According to rSCAN, ZrHf2Al4 (space group I4/mmm, tetragonal) has an average volume per atom of 18.9 Å^3/atom.

At the LDA level, Sc3Co2Al4 (space group P-6) (spins alternating (0001) planes) shows a DOS near E_F (about ±0.2 eV) of 0.726 states/eV per atom, a spin polarisation of the electronic states near the Fermi level of -7.65 % and a largest on-site spin moment of 0.334 Bohr magnetons.

At the WC level, SrNbNO2 (space group P4/mmm, tetragonal) shows a structural energy difference relative to the Ima2 form of 76.59 meV/atom.

According to HSE06, LaLuH2O2S2 (space group Pm, monoclinic) has a calculated density of 5.155 g cm⁻³, an avg. NN distance r_NN of 1.764 angstrom, an a-axis length of 5.533 angstrom, a b of 4.013 angstrom, a lattice parameter c of 6.525 angstrom and a β angle of the conventional unit cell of 113.6 degrees.

According to GGA-PBEsol, Ti6Cr7 (space group R-3m, rhombohedral) has a formation energy per atom of -0.04 eV/atom.

According to GGA-PBEsol, TiNb2CrN4 (space group R3m, rhombohedral) has a DOS near E_F (about ±0.2 eV) of 0.469 states/eV per atom, a spin polarisation of the electronic states near the Fermi level of 3.69 % and a largest on-site spin moment of 1.888 Bohr magnetons.

At the PBEsol+SOC level, CoAg (space group R-3m, rhombohedral) shows a DOS near E_F (about ±0.2 eV) of 1.145 states/eV per atom, a largest on-site spin moment of 1.757 Bohr magnetons and a maximum absolute local orbital moment of 0.094 Bohr magnetons.

According to SG4, HgBe2Te3 (space group Imm2, orthorhombic) has a formation energy per atom of -0.22 eV/atom.

At the r²SCAN level, AlSe2 (space group P1, triclinic) shows an incompressibility of 23 GPa.

At the r²SCAN level, AgBi2F8 (space group C2/m) (at 15 GPa) shows a longest F bond length in the first coordination shell of 2.758 angstrom and a volumetric strain of -14.06 %.

According to rigid-ion Morse (force field), ZnSiO3 (space group R3c, rhombohedral) has a G_VRH of 74.88 GPa, a Hill-averaged Young's modulus of 198.5 GPa, a C11 of 406.4 GPa, a C12 of 166.6 GPa, a C13 of 73.19 GPa and a C33 of 309.0 GPa.

At the PET-OMat-S (machine-learned potential) level, Ag12Bi3Sn (space group P4/mmm) shows a formation energy per atom of 0.04 eV/atom.

At the MS-B86bl level, Ti6In2O (space group Fm-3m) shows an average volume per atom of 16.2 Å^3/atom.

According to PET-OMat-S (machine-learned potential), Ti5AgIn4 (space group P4/mmm, tetragonal) (remark: without LO-TO splitting) has a highest optical phonon frequency at Γ of 226 cm⁻¹.

At the r2SCAN+rVV10 level, PbBi2Te2Se2 (space group P2/m, monoclinic) (-1.5% [100] uniaxial strain) shows an a-axis length of 7.334 angstrom, a b of 4.344 angstrom, a lattice parameter c of 14.34 angstrom, a calculated density of 7.710 g cm⁻³, an avg. NN distance r_NN of 2.995 angstrom and a shortest Se–neighbor distance in the first coordination shell of 2.831 angstrom.

According to LDA, Y4SiPTeSe (space group P2/m, monoclinic) has a DOS near E_F (about ±0.4 eV) of 0.287 states/eV per atom.

According to r²SCAN, V6RuCo (space group Pm-3) (-1% uniaxial strain along [001]) has a calculated density of 7.531 g cm⁻³, an avg. NN distance r_NN of 2.386 angstrom, a shortest Co–neighbor distance in the first coordination shell of 2.596 angstrom, a longest Co bond length in the first coordination shell of 2.622 angstrom and a mean transverse normal strain of 0.250 %.

According to SCAN, MoRhCoCu (space group F-43m) (remark: not the ground state; doubtful: it includes the strain energy of another functional's geometry) has a formation energy per atom of 0.03 eV/atom.

At the PET-OMat-S (machine-learned potential) level, La2CoAg (space group P2/m) (remark: without LO-TO splitting) shows a highest optical phonon frequency at Γ of 133 cm⁻¹.

According to PBE0, KHSe (space group P2_1/m, monoclinic) (keeping the RbHSe lattice) has a calculated band gap E_g of 4.15 eV.

According to GGA-PBEsol, La2Si2O7 (space group C2/m, monoclinic) (pressurized to 10 GPa) has an average volume per atom of 13.1 Å^3/atom. Experiment gives La2Si2O7 (P-1) at ambient pressure a volume of 13.17 Å³/atom (diffraction).

At the rVV10 level, Sr5Se4Te (space group I4/m, tetragonal) shows a calculated band gap E_g of 1.99 eV.

According to r²SCAN, Ag2PdHg2Cl8 (space group C2/m, monoclinic) (remark: doubtful: it includes the strain energy of another functional's geometry) has a formation energy per atom of -0.69 eV/atom.

According to vdW-DF-cx, Y4CdAuZn2 (space group Pmm2) (+2.25% biaxial strain in the (100) plane, other dimensions held) has a DOS near E_F (about ±0.2 eV) of 0.918 states/eV per atom.

According to PBEsol+SOC, Au4MnS4 (space group I-42m, tetragonal) has a DOS near E_F (about ±0.2 eV) of 0.520 states/eV per atom, a largest on-site spin moment of 3.709 Bohr magnetons and a maximum absolute local orbital moment of 0.060 Bohr magnetons.

According to optB88-vdW, Hf2RePt (space group P4/mmm, tetragonal) has a formation energy per atom of -0.82 eV/atom.

At the BEEF-vdW level, RbCo3O6 (space group C2/m) (-2% biaxial strain in the (010) plane) shows a magnetization M of 0.20 μB per atom.

At the r2SCAN+rVV10 level, In4SeS2 (space group R-3m, rhombohedral) (remark: doubtful) shows a DOS near E_F (about ±0.2 eV) of 0.369 states/eV per atom.

According to HSE06, beta-cristobalite SiO2 (space group I-42d, tetragonal) (+2.4% biaxial strain parallel to (100), zero out-of-plane strain) has a calculated direct gap E_g,dir of 7.310 eV, an energy difference ΔE with respect to the unstrained lattice of 5.582 meV/atom and a mean in-plane stress (negative in compression) of 2.753 GPa. In experiments on unstrained SiO2 (P42/mnm), the optical gap is 8.75 eV (single crystal, 290 K, optical absorption threshold).

According to PET-OMat-S (machine-learned potential), EuPtGe3 (space group I4mm, tetragonal) has an average volume per atom of 20.5 Å^3/atom. Measurements on it find a volume of 20.05 Å³/atom (293 K, diffraction).

According to HSE06+D3(BJ), ScOF (space group Pmmn) (remark: doubtful) has an orientationally averaged effective hole mass (harmonic average) of 1.338 m_0.

According to HSE06, Hg3HfSe2Br6 (space group P2_1/c, monoclinic) (+2.25% shear, axes [100] and [010]) has a calculated direct gap E_g,dir of 3.075 eV, an energy difference ΔE with respect to the unstrained lattice of 0.486 meV/atom and a σ_shear of 0.236 GPa.